Computed values

intermetallic AgNiCuBi (space group P3m1), on the lattice of AgAuCuBi by WC (remark: doubtful) -> average Fermi velocity 5.656 10⁵ m/s
MoSSe, two-dimensional (2D) nanosheet, +2% biaxial strain in its plane by vdW-DF-cx -> min. optical phonon freq. at Γ (imag. as negative) 199.6 cm⁻¹
R-Nb2O5 (space group C2/m) by PBE -> m_e* 0.59 m_0 [measured: Nb2O5 (α): electron mass = 4 m_e (oxygen-deficient, n-type, Seebeck effect)]
NaVO2 (space group R-3m), +1.5% biaxial strain in the (001) plane by SevenNet-l3i5+D3(BJ) (machine-learned potential) (remark: not the ground state) -> min. optical phonon freq. at Γ (imag. as negative) 149.8 cm⁻¹
InGa2P3 (space group P3m1), +1.5% biaxial strain in the (0001) plane, other dimensions held by GW (G0W0 from LDA) -> theoretical bandgap energy 1.48 eV
AuSbP2O7 (space group C2) by PBEsol -> lattice constant a 6.857 angstrom, unit cell dimension b 9.419 angstrom, lattice parameter c 4.704 angstrom, theoretical density 5.523 g/cm³, mean nearest-neighbour (NN) spacing 1.666 angstrom, β angle of the conventional unit cell 102.8 °
intermetallic FeMnNi (space group Fmm2), +1% uniaxial strain along [100] by PET-OMat-S (machine-learned potential) -> average volume per atom 11.3 Å^3/atom
ZrN (zirconium nitride) (space group P63/mmc) by WC (remark: doubtful) -> average Fermi velocity 5.847 10⁵ m/s
Ge-IV by PBEsol -> lattice constant a 6.948 angstrom, theoretical density 5.753 g/cm³, mean nearest-neighbour (NN) spacing 2.456 angstrom [measured: a = 6.932 Å, density = 5.846 g/cm³ (δ, cubic, metastable, decompressed from high pressure)]
FeCoZnSi (iron cobalt zinc silicide) (space group F-43m), at 9 GPa by PET-OMat-S (machine-learned potential) -> average volume per atom 11.4 Å^3/atom
intermetallic Fe3Co (space group Cmmm), -1.5% uniaxial strain along [010] by SevenNet-l3i5 (machine-learned potential) -> average volume per atom 11.2 Å^3/atom
NbP (niobium phosphide) (space group Fm-3m) by PBE (remark: doubtful) -> near-Fermi-level density of states (DOS, window half-width ≈ 0.2 eV) 0.744 states/eV per atom, average Fermi velocity 6.832 10⁵ m/s
HfAuTeSe (space group R3m), at 8 GPa by PBE -> average volume per atom 21.8 Å^3/atom
HfSn2SiO8 (space group C2/m) by PBEsol -> average volume per atom 11.1 Å^3/atom
AlNbAs2Cl2 (space group P2/m) by r2SCAN+rVV10 (remark: doubtful: the k-mesh, or the interpolation on it, may be too coarse) -> near-Fermi-level density of states (DOS, window half-width ≈ 0.2 eV) 0.435 states/eV per atom
InScZnO4 (space group R3m), -2% uniaxial strain along [11-20] by PBEsol -> theoretical bandgap energy 1.75 eV
ordered Cd0.5Zn0.5O (space group R3m), +2% biaxial strain in the (0001) plane by PBE+D3(BJ) -> strain energy E_s 5.311 meV/atom, half-trace of the in-plane stress tensor (compression negative) 2.985 GPa
Pb6SSe2Te3 (space group C2/m), +1.2% biaxial strain in the (001) plane by PET-OMAD-S (machine-learned potential) -> strain energy E_s 1.224 meV/atom, half-trace of the in-plane stress tensor (compression negative) 0.557 GPa
ordered Sn0.125Si0.875 (space group Amm2), +2% biaxial strain in the (001) plane, other dimensions held by PBEsol -> theoretical bandgap energy 0.16 eV
Si4CGe3 (space group Amm2) by PBE+D3(BJ) (remark: doubtful: it includes the strain energy of another functional's geometry) -> ΔH_f 0.25 eV/atom
VOF3 (space group P21/c) by PET-OMat-S+D3(BJ) (machine-learned potential) -> average volume per atom 13.8 Å^3/atom [measured: volume = 13.02 Å³/atom (183 K, diffraction)]
AuPS4 (space group I-4) by r2SCAN (remark: doubtful: so small a gap may close between the k-points) -> theoretical bandgap energy 0.05 eV
ordered Cd0.5Zn0.5S (space group P3m1) by PBEsol -> average volume per atom 21.9 Å^3/atom
ordered Mg0.75Zn0.25O (space group Cmmm) by rigid-ion Morse (force field) -> total-energy difference E − E_R-3m 0.45 meV/atom